We ran PBEsol on Rb₂MoF₄Br₂ (I4/mmm) and found that its energy of formation is -2.2 eV per atom.

We ran vdW-DF-cx on SrCaNI (P-3m1) and found that its volume is 24 Å³ per atom.

When Cu₂ZrBi₂ (P-3m1) is calculated with r2SCAN, the lowest optical phonon at the zone centre (negative if imaginary) is 57.34 cm⁻¹.

When Hf₂VMo₂ (R-3m) is calculated with HSE06, the density of states within about 0.2 eV of the Fermi level is 0.725 states/eV per atom, the shear modulus (Hill average) is 44.46 GPa, the Young's modulus (Hill average) is 122.1 GPa, the elastic constant C11 is 229.3 GPa, the elastic constant C12 is 137.1 GPa and the elastic constant C13 is 113.7 GPa.

When SnPb₅SiC (I-4) is calculated with PBEsol, the volume is 31 Å³ per atom.

When HfZr2TiN4 (Pmmm) is calculated with SevenNet-0 (machine-learned potential) (remark: without LO-TO splitting), the top optical phonon is 532 cm⁻¹.

We ran PBEsol on In₃AlP₂As₂ (Amm2) and found that its volume is 25 Å³ per atom.

When Zn5S4Se (Imm2) is calculated with N12, the mean electron mass is 0.18 electron masses.

When RhPt₃ (P4/mmm) is calculated with PET-OMAD-S (machine-learned potential) (remark: without LO-TO splitting), the top optical phonon is 217 cm⁻¹.

We ran r2SCAN on ScZrTaO₆ (P4₂nm) (biaxially strained by +1.2% in the (001) plane) and found that its energy relative to the unstrained cell is 3.907 meV/atom and its mean in-plane stress, positive in tension is 4.216 GPa.

We ran PET-OMat-S (machine-learned potential) on LiInAs (P-3m1) and found that its energy of formation is -0.4 eV per atom.

When MoRh₃Zn₂ (P4/mmm) is calculated with LDA (VWN), the density of states within about 0.2 eV of the Fermi level is 0.628 states/eV per atom.

We ran DSH on TiGeSi₂O₈ (Immm) (biaxially strained by -0.8% in the (001) plane) and found that its calculated smallest direct gap is 5.015 eV.

When Ca₃SeTe₂ (Immm) is calculated with PBEsol, the calculated band gap is 1.4 eV.

When NbO (Pm-3m) (ε_[111] = +0.5%, uniaxial) is calculated with PET-MAD-S 1.6 (machine-learned potential), the energy relative to the unstrained cell is 0.242 meV/atom and the uniaxial stress, positive in tension is 1.161 GPa.

We ran r2SCAN on K3In2Br5 (I4/mmm) and found that its energy of formation is -1.6 eV per atom.

When YPt₃P (P4mm) (biaxially strained by -3% in the (001) plane, cell otherwise fixed) is calculated with HSEsol, the calculated band gap is 0.0 eV.

When PtAu₃ (C2/m) (biaxially strained by +2.4% in the (001) plane) is calculated with PBEsol (remark: doubtful: the average over energy may be far from the value at the Fermi level itself, and can even change the other way), the density of states within about 0.2 eV of the Fermi level is 0.383 states/eV per atom.

We ran PBEsol on MgH₄O₂Br₂ (C2/m) (remark: without LO-TO splitting) and found that its top optical phonon is 3389 cm⁻¹.

We ran r²SCAN+D3(BJ)-ATM on Zn₂Sn₃O₈ (C2/m) (remark: doubtful: it includes the strain energy of another functional's geometry) and found that its energy of formation is -1.7 eV per atom.

When Sr₃ZnN₂O (P4/mmm) is calculated with MACE-MPA-0+D3(BJ) (machine-learned potential), the lowest optical phonon at the zone centre (negative if imaginary) is 77.48 cm⁻¹.

When NiAu₃ (P4/mmm) (biaxially strained by -4.5% in the (001) plane, cell otherwise fixed) is calculated with mBEEF, the density of states within about 0.2 eV of the Fermi level is 0.511 states/eV per atom and the mean Fermi velocity is 5.828 10⁵ m/s.

When Fe₂Si (P-3m1) (biaxially strained by +1% in the (0001) plane, cell otherwise fixed) is calculated with PBEsol, the density of states within about 0.2 eV of the Fermi level is 0.587 states/eV per atom, the spin polarisation near the Fermi level is 51.23 %, the largest spin moment on one atom is 2.573 μB, the energy relative to the unstrained cell is 4.068 meV/atom and the mean in-plane stress, positive in tension is 6.091 GPa.

We ran r2SCAN on BaMgBiF (P4/nmm) (biaxially strained by -2% in the (001) plane) and found that its lowest optical phonon at the zone centre (negative if imaginary) is 60.45 cm⁻¹, its mean electronic relative permittivity is 7.071 and its long-wavelength refractive index (mean over directions) is 2.659.

We ran GLLB-SC on GaAl₂As₃ (I-4m2) (under an applied pressure of 2 GPa) and found that its calculated band gap is 2.3 eV.

We ran r2SCAN on Al₃Ni₂ (Immm) (biaxially strained by +2% in the (100) plane) and found that its longest distance from Al to its first shell of neighbours is 3.178 Å and its strain normal to the (100) plane is -1.707 %.

We ran PBEsol on Ga₄SnAs₂Se (I-42m) and found that its energy of formation is -0.2 eV per atom.

When RhIrAl₂ (Fm-3m) is calculated with r2SCAN, the density of states within about 0.2 eV of the Fermi level is 0.308 states/eV per atom, the mean Fermi velocity is 4.580 10⁵ m/s, the shear modulus (Hill average) is 106.8 GPa, the Young's modulus (Hill average) is 278.1 GPa, the elastic constant C11 is 337.7 GPa and the elastic constant C12 is 182.4 GPa.

We ran AM05 on NbTi₂InB (P4/mmm) and found that its density of states within about 0.2 eV of the Fermi level is 0.751 states/eV per atom.

We ran r²SCANh on ScAlN2 (P-4m2) (at 2 GPa) and found that its volume is 12 Å³ per atom.

When LaAl₂Sb (P4/mmm) is calculated with PBEsol, the volume is 23 Å³ per atom.

We ran r2SCAN on PdP2O6 (Pmna) and found that its lattice constant a is 12.49 Å, its lattice constant b is 4.583 Å, its lattice constant c is 4.272 Å, its density is 3.589 g/cm³, its mean distance to the nearest neighbour is 1.575 Å and its mean distance from O to its nearest neighbour is 1.529 Å. Measurements on it find a = 12.472, b = 4.571, c = 4.233 Å (diffraction, on the paper's own axes).